Simulation summary

At the hybrid DFT (HSE06) level, InN (F-43m) shows a theoretical band-gap energy of 0.4 eV. In experiments on it, the band gap is 0.61 eV (zincblende, direct).

At the DFT-PBE level, SnGeSi10 (Cm) (-2.4% biaxial strain in the (010) plane) shows a theoretical band-gap energy of 0.1 eV.

According to DFT (r2SCAN), AlCo2Nb (P4/mmm) has a theoretical band-gap energy of 0.0 eV.

At the PBE0@PBE level, Al2BiLaO6 (P-3m1) shows a theoretical band-gap energy of 4.0 eV.

According to DFT-PBEsol, Sn4SeS3 (Pm) has a theoretical band-gap energy of 0.6 eV. As measured, SnS0.75Se0.25 (alloy, orthorhombic, Pnma) has a smallest direct gap of 1.2 eV (film, UV-Vis transmission).

At the PBEsol+D3(BJ) level, AsHg2I (R3m) shows a theoretical band-gap energy of 0.0 eV.

According to DFT (LDA), Ta2VC3 (Immm) (+2.4% biaxial strain in the (001) plane, other dimensions held) has a theoretical band-gap energy of 0.0 eV.

At the DFT (LDA) level, S3Se3Sn2V (P3m1) (-1% (0001) biaxial strain) shows a theoretical band-gap energy of 0.0 eV.

According to DFT-PBEsol, AlGaO3 (R32) has a theoretical band-gap energy of 4.0 eV. In the lab, AlGaO3 (alloy, R-3c) shows a band gap of 6.45 eV (film, XPS energy-loss onset).

At the DFT-PBEsol level, Al2Co (P-3m1) shows a theoretical band-gap energy of 0.0 eV.

According to TPSS, MoNb2W2 (Cm) (+1.5% (001) biaxial strain) has a theoretical band-gap energy of 0.0 eV.

At the WC level, ordered LaCl1.5Br1.5 (Pm) shows a theoretical band-gap energy of 3.3 eV.